We ran HSE06+D3 on Fe2BP3O12 (P63/m) and found that its volume is 11.4 Å³/atom. In experiments on Fe2BP3O12 (P63/m), the volume is 11.52 Å³/atom (293 K, diffraction).
We ran r2SCAN0 on trigonal In2S6Zn3 (P3m1, #156) and found that its volume is 21.4 Å³/atom. As measured, it has a volume of 22.29 Å³/atom (diffraction).
We ran PBE0 on cubic mercuric fluoride and found that its formation energy is -1.51 eV/atom. In the lab, it shows a formation enthalpy of -400 kJ/mol (298 K).
When A15 Cr3Ga (Pm-3n, #223) is calculated with B3LYP (remark: in its own antiferromagnetic order), the magnetic moment is 0.00 μB/atom.
When zinc blende indium arsenide is calculated with DFT (LDA), the volume is 27.4 Å³/atom. In the lab, InAs (F-43m) shows a volume of 27.79 Å³/atom (diffraction).
We ran rVV10 on NdB6 (Pm-3m) and found that its volume is 10.1 Å³/atom. Experimentally, NdB6 (Pm-3m) has a volume of 10.05 Å³/atom (diffraction).
When galaxite (manganese aluminate) is calculated with DFT-r2SCAN, the bulk modulus is 200 GPa. In the lab, it shows a bulk modulus of 200 GPa (single crystal, Brillouin scattering).
We ran rVV10 on tetragonal CeRu2Si2 (I4/mmm, #139) and found that its spin moment of Ce is 0.00 μB.